Calculated properties

Formula & Space group & Case & lab value & Theory & Remark & Result \\
\hline
MgZnO2 & R3m & (11-20) surface, 9.7 Å film & - & DFT-r2SCAN & - & surface energy γ 1.35 J/m² \\
Ru-Rh compound RuRh & R-3m & (11-20) slab, thickness t = 4.0 Å & - & revPBE & doubtful: it includes the strain energy of another functional's geometry & surface energy γ 2.37 J/m² \\
ordered Ga0.5Al0.5As0.5Sb0.5 & R3m & - & - & DFT (LDA) & - & calculated energy gap between occupied and unoccupied states 0.115 eV; calculated largest spacing between adjacent energy levels near the Fermi level 0.204 eV \\
rubidium silicofluoride (Rb2SiF6) & Fm-3m & (110) slab, thickness t = 9.1 Å & - & optB88-vdW & doubtful: it includes the strain energy of another functional's geometry & surface energy γ 0.36 J/m² \\
indium monoiodide (InI) & Cmcm & (010) slab, thickness t = 18.7 Å & - & DFT (LDA) & - & calculated VBM–CBM gap 1.25 eV \\
ordered Zn0.75Cd0.25S & P-43m & - & - & PET-OMat-S (machine-learned potential) & - & polycrystalline shear modulus in the Voigt-Reuss-Hill approximation 29.14 GPa; aggregate Young's modulus Y (VRH) 75.96 GPa; energy relative to the composition-weighted average of CdS and ZnS in their F-43m forms 15.80 meV per atom; VRH Poisson's ratio 0.303; longitudinal acoustic velocity (polycrystalline average) 4.957 km/s; polycrystalline shear wave velocity 2.635 km/s \\
NiCr2Te4 & C2/m & - & - & DFT-r2SCAN & - & density of states at the Fermi level 0.464 states/eV per atom; near-E_F spin polarization -20.90 %; largest on-site spin moment 3.180 Bohr magnetons \\
ordered W0.5Mo0.5Se1.5Te0.5 & Pmn2_1 & sheet, layer count 2 & - & r²SCAN+rVV10 & doubtful & CBM depth below vacuum 4.48 eV \\
(110) half-Heusler LuPtBi surface & F-43m & thickness t = 4.7 Å & - & DFT-PBE & doubtful & density of electronic states g(E) within roughly 0.2 eV on either side of the Fermi level 0.170 states/eV per atom \\
NaLiMn2S4 & Pmm2 & - & - & WC & not the ground state & largest on-site spin moment 3.758 Bohr magnetons \\
(11-20) CuPt-ordered InSb0.5As0.5 surface & - & thickness t = 9.1 Å & - & PBE+D3(BJ) & - & CBM depth below vacuum 4.06 eV \\
Pd-Zn compound Pd2Zn & Pnma & (010) slab, thickness t = 4.2 Å & - & PET-OMat-S (machine-learned potential) & - & surface energy γ 1.29 J/m² \\
(100) orthorhombic nickel monogermanide surface & - & thickness t = 10.6 Å & - & DFT-r2SCAN & - & mean distance to the closest neighbouring atom 2.339 Å; distance between the top and bottom atomic planes of the slab 9.796 Å; closest atom–atom distance 2.301 Å \\
Zr-Fe compound Zr2Fe & I4/mcm & Fe_{i}^{0}, periodic cell with 24 atoms & - & r²SCAN+rVV10 & - & density of electronic states g(E) within roughly 0.4 eV on either side of the Fermi level 0.899 states/eV per atom \\
Cd2SSe & R3m & P substituting for Se (site 2 of 2), 12.5% P & - & mBJ & doubtful: the moment doesn't fit the electron count, so bands are partly filled on this k-mesh & calculated largest spacing between adjacent energy levels near the Fermi level 1.516 eV; calculated energy gap between occupied and unoccupied states 0.000 eV \\
BN & P-6m2 & - & optical gap = 6.04 eV (deep-UV cryogenic micro-photoluminescence of the exciton) & HSE06@PBE & - & calculated VBM–CBM gap 5.64 eV \\
(010) ordered Mg0.8Zn0.2O surface & Immm & thickness t = 4.2 Å & - & DFT-r2SCAN & - & valence band maximum below the vacuum level 5.16 eV \\
(100) HfThSi2O8 surface & I-4m2 & thickness t = 10.3 Å & - & MACE-MPA-0 (machine-learned potential) & - & surface energy γ 0.71 J/m² \\
LiAg & R-3m & - & - & DFT-PBEsol & - & density of electronic states g(E) within roughly 0.2 eV on either side of the Fermi level 0.326 states/eV per atom; mean magnitude of the group velocity on the Fermi surface 10.23 10⁵ m/s \\
CuPt-ordered Ga2AsSb & R3m & (11-20) surface, 8.3 Å film & - & DFT-r2SCAN & - & valence band maximum below the vacuum level 4.93 eV \\
Sc2InN3 (scandium indium nitride) & Immm & (010) slab, thickness t = 9.2 Å & - & DFT-r2SCAN & - & valence band maximum below the vacuum level 4.16 eV \\
ordered Mg0.75Zn0.25SiN2 & P1 & - & - & DFT-PBE & - & conduction-band effective mass 0.35 m_e \\
ZnSiO3 & C2/m & (100) surface, 5.9 Å film & - & PBE+U & doubtful: it includes the strain energy of another functional's geometry & surface energy γ -0.37 J/m² \\
AlSc2N3 & Immm & (001) surface, 18.5 Å film & - & DFT-PBE & - & surface energy γ 2.55 J/m² \\
MgGeNSb & P3m1 & - & - & DFT-PBEsol & - & density of electronic states g(E) within roughly 0.4 eV on either side of the Fermi level 0.107 states/eV per atom \\
TiSnS4 (titanium tin sulfide) & Imma & (110) slab, thickness t = 10.2 Å & - & PET-OMat-S (machine-learned potential) & - & surface energy γ 0.25 J/m² \\
TiPtSi & Pnma & (010) surface, 3.8 Å film & - & DFT-PBEsol & - & surface energy γ 2.37 J/m² \\
Ti4CN3 & Pm-3m & - & - & PET-OMAD-S (machine-learned potential) & - & E_form -1.74 eV per atom \\
IrCo2NiAl4 & P4/mmm & Pd substituting for Ni, 1 in 4 & - & DFT (LDA) & - & density of electronic states g(E) within roughly 0.4 eV on either side of the Fermi level 0.471 states/eV per atom; largest on-site spin moment 0.001 Bohr magnetons \\
SnGe & P63mc & - & - & PBE+D3 & - & E_form 0.06 eV per atom \\
magnesium tin nitride (MgSnN2) & P-6m2 & V_{Sn}^{0}, pure-element reservoirs, 32-atom supercell & - & DFT-PBEsol & - & energy of formation 6.87 eV \\
HfTa2Nb2C5 (hafnium tantalum niobium carbide) & Cm & V_{C}^{0} (next to 3 Nb and 3 Ta), periodic cell with 30 atoms & - & DFT-r2SCAN & doubtful: the average over energy may be far from the value at the Fermi level itself, and can even change the other way & density of electronic states g(E) within roughly 0.4 eV on either side of the Fermi level 0.283 states/eV per atom \\